Simulation summary

Q: What does r²SCAN give for hexagonal Fe3Lu2Mo (space group P6_3/mmc)?
A: The bulk modulus is 105 GPa.

Q: What does r²SCAN give for orthorhombic B4MnTa2 (space group Immm)?
A: The bulk modulus is 250 GPa.

Task: estimate the r²SCAN result for monoclinic AlInTe3 (space group Cc).
Answer: bulk modulus 23 GPa

Task: estimate the r²SCAN result for tetragonal BBeTa (space group I4_1md).
Answer: bulk modulus 255 GPa

Q: What does r2SCAN+rVV10 give for orthorhombic La2PuTh2 (space group Immm)?
A: The bulk modulus is 33 GPa.

Task: estimate the r²SCAN result for tetragonal Al3Mn (space group P4_2/mnm).
Answer: bulk modulus 93 GPa

Task: estimate the r²SCAN result for trigonal CaGaN5Sc2Zr (space group P3m1).
Answer: bulk modulus 184 GPa

Task: estimate the r²SCAN result for Mn4Al3Si5 (space group P4mm).
Answer: bulk modulus 113 GPa

Task: estimate the r²SCAN result for MnAl5 (space group P-62m).
Answer: bulk modulus 78 GPa

Q: What does r²SCAN give for Zr3RuO (space group Cmcm)?
A: The bulk modulus is 167 GPa.

Q: What does r²SCAN give for orthorhombic CeMgN3Sc (space group Imm2)?
A: The bulk modulus is 148 GPa.

Task: estimate the r²SCAN result for orthorhombic Ru4Si3 (space group Pnma).
Answer: bulk modulus 254 GPa

Task: estimate the r²SCAN result for tetragonal BMn2.
Answer: bulk modulus 219 GPa

Task: estimate the r2SCAN+U result for monoclinic AgF5Fe (space group C2/c).
Answer: bulk modulus 35 GPa

Q: What does r2SCAN+U give for monoclinic BeF7LiTi (space group Cm)?
A: The bulk modulus is 22 GPa.

Task: estimate the r²SCAN result for YCoSi2 (space group P21/m).
Answer: bulk modulus 133 GPa

Q: What does r²SCAN give for rhombohedral C5Ti8 (space group R-3m)?
A: The bulk modulus is 180 GPa.

Task: estimate the r²SCAN result for Co4Rh5Pt (space group Amm2).
Answer: bulk modulus 242 GPa

Experimentally, ScN (Fm-3m) has a bulk modulus of 221 GPa (powder, synchrotron XRD in a diamond anvil cell to 53.9 GPa).
Q: What does r²SCAN give for rock-salt ScN (space group Fm-3m)?
A: The bulk modulus is 213 GPa.

Q: What does r²SCAN give for hexagonal CrS3Sc (space group P6_322)?
A: The bulk modulus is 91 GPa.

When Cr2O3 (R-3c) is measured, the bulk modulus is 224 GPa (corundum).
Task: estimate the GGA-PBEsol result for corundum-type Cr2O3.
Answer: bulk modulus 221 GPa

Q: What does r²SCAN give for NaCoH4 (space group Imma)?
A: The bulk modulus is 50 GPa.

Q: What does r²SCAN give for orthorhombic BiCa2In5 (space group Pbam)?
A: The bulk modulus is 42 GPa.

As measured, O3Sb2 (Fd-3m) has a bulk modulus of 20 GPa (powder, X-ray diffraction in a diamond anvil cell).
Q: What does r²SCAN give for senarmontite (O3Sb2)?
A: The bulk modulus is 17 GPa.

Q: What does r²SCAN give for alpha-BeCl2 (space group Ibam)?
A: The bulk modulus is 8 GPa.

Q: What does r²SCAN give for orthorhombic Fe5LaP3 (space group Cmcm)?
A: The bulk modulus is 116 GPa.

Q: What does r2SCAN+rVV10 give for monoclinic SrTe4Y2 (space group C2/m)?
A: The bulk modulus is 29 GPa.

Task: estimate the r²SCAN result for cubic CFe2Mn3Si (space group Fd-3m).
Answer: bulk modulus 116 GPa

Q: What does r²SCAN give for orthorhombic Ca3Pb2Po6Sn2SrTe2 (space group Fmmm)?
A: The bulk modulus is 38 GPa.

Task: estimate the r²SCAN result for cubic SnTi3 (space group Pm-3n).
Answer: bulk modulus 116 GPa

Q: What does r²SCAN give for trigonal HRu3 (space group P-3m1)?
A: The bulk modulus is 321 GPa.

Task: estimate the r²SCAN result for Li3Ba3BeB23 (space group P4mm).
Answer: bulk modulus 135 GPa